Computed values

- Ga2Cd5Se8 (space group I-4m2, No. 119): r2SCAN+rVV10 magnetization M 0.0 μB/atom
- TaNb4C4 (space group I4/m), interstitial F: DFT (r2SCAN) change in the cell's net magnetic moment due to a single fluorine interstitial 0.00 μB
- AlAsO4 (space group I-4): hybrid DFT (HSE06) calculated bandgap 6.6 eV
- Pb2Ni2LaCa(0001) surface (space group P-3m1, No. 164): DFT (r2SCAN) (remark: on the Ca side of (0001), nearest to Ca and Ni) dissociative adsorption barrier of gas-phase NH3 (r2SCAN) 0.03 eV, dissociation barrier of adsorbed NH3 (r2SCAN) 0.73 eV, r2SCAN TS energy for NH3 dissociation relative to the gas-phase molecule and clean surface 0.026 eV, NH3 dissociated-state energy with the fragments next to each other (r2SCAN meta-GGA) -1.42 eV
- TaTiN (space group P-3m1, No. 164): DFT (r2SCAN) rigidity modulus 119 GPa, modulus of elasticity in tension 306 GPa
- Nb2MoO6 (space group P-31m): r2SCAN+rVV10 highest magnetic moment on any atom 1.57 μB, spontaneous magnetization 0.00 T, energy change from FM to the most stable non-FM ordering -31 meV per magnetic atom
- Li2W2O7 (space group P-1): DFT (r2SCAN) enthalpy of formation -2.4 eV atom⁻¹
- InZnAsTe (space group R3m, No. 160): hybrid DFT (HSE06) calculated minimum direct band gap 1.02 eV, calculated band gap including spin-orbit coupling 0.81 eV
- ZrSc5N4 (space group P-3m1, No. 164): DFT (r2SCAN) enthalpy of formation -1.7 eV atom⁻¹
- Ni2Tc(110) surface (space group Immm, No. 71), non-spin-polarized: DFT (r2SCAN) work function φ 5.1 eV
- cadmium oxyorthosilicate (space group P4/nmm, No. 129): r2SCAN+rVV10, averaged at 300 K average effective mass of holes 1.63 m₀
- Ga2InN3 (space group Cmc21, No. 36): the study of doping limits (r2SCAN, against HSE06's band edges) n-type Fermi-level pinning position below the conduction band edge -1.40 eV, E_pin(p-type) − E_VBM 0.11 eV, larger of the doping-limit offsets E_C − E_lim(n) and E_lim(p) − E_V 0.11 eV
- FeMn3La2Si4 (space group P-4m2, No. 115): DFT (r2SCAN) K_0 92 GPa
- CdC4HO4N3·2H2O (space group P21/c, No. 14): hybrid DFT (HSE06) calculated bandgap 5.4 eV
- WScSi (space group P-62m, No. 189): DFT (r2SCAN) ρ 8.49 g/cm³, E_hull (compound itself excluded from the hull) 199 meV/atom, cohesive energy 5.94 eV atom⁻¹, electronic density of states at the Fermi level N(E_F) 0.70 per eV per atom
- HgCu2SiTe2Se2(010) surface (space group P1, No. 1): DFT (r2SCAN) surface energy per unit area 0.3 J m⁻²
- Gd2Co7-type Fe7Th2(0001) surface: RPBE H adsorption energy (RPBE) -0.52 eV, adsorption energy of OH calculated with the RPBE functional -1.41 eV, difference in adsorption energy (H minus OH) calculated with the RPBE functional 0.90 eV
- Ag5Se3 (space group P-1, No. 2): DFT (r2SCAN) rigidity modulus 9 GPa, modulus of elasticity in tension 26 GPa
- Hf5Sc5Si6 (space group Amm2, No. 38): DFT (r2SCAN) ρ 7.02 g/cm³, E_hull (compound itself excluded from the hull) 52 meV/atom, cohesive energy 5.76 eV atom⁻¹, electronic density of states at the Fermi level N(E_F) 0.72 per eV per atom
- Co4Si (space group P-1, No. 2): DFT (r2SCAN) magnetization M 1.2 μB/atom
- K2Hg3Ge2Se8 (space group Aea2): r2SCAN+rVV10 ρ 5.62 g/cm³, E_hull (compound itself excluded from the hull) -17 meV/atom, cohesive energy 2.84 eV atom⁻¹ [measured: K2Hg3Ge2Se8 (orthorhombic): density 5.659 g/cm³ (from X-ray cell)]
- BaCu2SnSe4 (space group Ama2): DFT (r2SCAN) atomic volume 27 Å³ per atom [measured: volume 26.37 Å³/atom (298 K, diffraction)]
- Ga2Se5 (space group C2/m): HSE06+D3 atomic volume 23 Å³ per atom
- LuAlO3 (space group Pnma): DD-RSH-CAM with spin-orbit coupling calculated bandgap 9.1 eV